According to G₀W₀@r²SCAN, Ta₄V₂Re₄O₂₉ (#5) has a calculated electronic energy gap Eg in the G0W0 approximation of 3.05 eV.
At the r2SCAN meta-GGA level, NaNi₂Pt₄Au₃ (#166) shows a formation energy from the elements of -0.13 eV atom⁻¹.
According to r2SCAN meta-GGA, OsSbO4 (C2/c) has a crystal density of 8.22 g cm⁻³, an energy relative to competing phases of 28 meV atom⁻¹ and a cohesive energy Ec of 4.92 eV atom⁻¹.
At the DFT (PBEsol) level, a CsTh₂Te₃(011̄2) slab (#164) shows a specific surface energy of 0.40 J/m².
At the r2SCAN meta-GGA level, PtIr2O6 (P42/mnm) shows a crystal density of 11.61 g cm⁻³, an energy relative to competing phases of 19 meV atom⁻¹, a cohesive energy Ec of 4.93 eV atom⁻¹ and an electronic density of states at the Fermi level N(EF) of 0.31 per eV per atom.
At the r2SCAN meta-GGA level, MnRh2Ir2Ga3 (F-43m) shows an average volume per atom of 13.7 Å³ per atom.
At the r2SCAN meta-GGA level, a Ni₆GeB₂(100) slab (#71) (spin polarisation off) shows a specific surface energy of 1.83 J/m².
According to r2SCAN meta-GGA, CrRh₂Ir₄ (#162) has a crystal density of 17.57 g cm⁻³, an energy relative to competing phases of 80 meV atom⁻¹, a cohesive energy Ec of 6.20 eV atom⁻¹ and an electronic density of states at the Fermi level N(EF) of 1.00 per eV per atom.
According to r2SCAN meta-GGA, an IrSe₂(0001) slab (#164) has a specific surface energy of 0.24 J/m².
At the an estimate of Ce³⁺'s light (r²SCAN+U ΔSCF and a learned potential's force constants) level, Li₂SrO₂ (#62) shows an estimated Stokes shift of the Ce³⁺ emission of 0.46 eV and a predicted full width at half maximum of each of the two Ce³⁺ emission sub-bands at room temperature of 272 meV.
According to DFT (PBEsol), KLaTh₂Te₄ (#166) has a bulk elastic modulus of 45 GPa.
According to HSE06 hybrid DFT, Ba₃SiO (#185) has a calculated band gap of 0.85 eV. In the lab, Ba3SiO (orthorhombic inverse perovskite, Pnma) shows a band gap of 0.62 eV (ceramic, 300 K, diffuse reflectance).